Computed values

Q: What does GGA-PBE give for the (1 0 0) surface of HfTiN (space group Pmn2$_{1}$) (4.7 Å thick film) (remark: doubtful: it includes the strain energy of another functional's geometry)?
A: The surface energy is 2.38 J/m2.

Task: estimate the r2SCAN meta-GGA result for Sc substituting for Ti (14-fold site) in Ti5Nb (space group P6/mmm) (1 in 30).
Answer: density of states within about 0.4 eV of the Fermi level 1.124 states/eV per atom

Task: estimate the DFT-LDA result for the Sc$_{Ti}$ defect (site 2 of 3) in TiSiC$_{2}$ (space group P3m1) (substitution level 1/9) (remark: doubtful: it includes the strain energy of another functional's geometry).
Answer: substitution energy 1.17 eV

Task: estimate the GGA-PBE result for the (1 0 0) surface of MgIn$_{3}$ (space group I4/mmm) (4.6 Å thick film).
Answer: surface energy 0.50 J/m2

Task: estimate the GGA-PBEsol result for the V$_{P}^{×}$ defect (next to 1 Al, 2 Ga and 1 In) in In$_{2}$Ga$_{2}$AlP$_{5}$ (space group Cm) (30-atom cell, chemical potentials of the pure elements).
Answer: formation energy 3.22 eV

Q: What does r2SCAN meta-GGA give for the (1 0 0) surface of BaAl$_{4}$ (space group I4/mmm) (13.6 Å thick film)?
A: The surface energy is 0.83 J/m2.

Experimentally, GeSe (orthorhombic (GeS-type, Pnma)) has an ionisation energy of 5.47 eV (photoemission).
Q: What does rev-vdW-DF2 give for a sheet of alpha-GeSe (space group Pnma) (4 layers)?
A: The ionization potential is 4.73 eV.

Q: What does Stillinger-Weber (force field) give for Cd3Zn2S3Te2 (space group P1)?
A: The volume is 25.9 Å³/atom.

Task: estimate the PBE0@PBE result for the (0 1 0) surface of beta-NaFeO2-type lithium thiogallate (7.9 Å thick film).
Answer: ionization potential 7.51 eV

Q: What does DFT-LDA give for the As$_{O}$ defect in ordered Sr$_{0.5}$Ca$_{0.5}$O (space group R-3m) (substitution level 1/14)?
A: The net spin moment of the cell is 0.967 μB and the largest spin moment on one atom is 0.309 μB.

Task: estimate the BLYP result for the (11-20) surface of In2AsP (space group P3m1) (6.3 Å film).
Answer: electron affinity 3.92 eV

Q: What does GGA-PBE give for the V$_{Li}^{×}$ defect in LiZn$_{3}$ (space group P6$_{3}$/mmc) (supercell of 24 atoms, under zinc-rich conditions)?
A: The formation energy is 0.45 eV.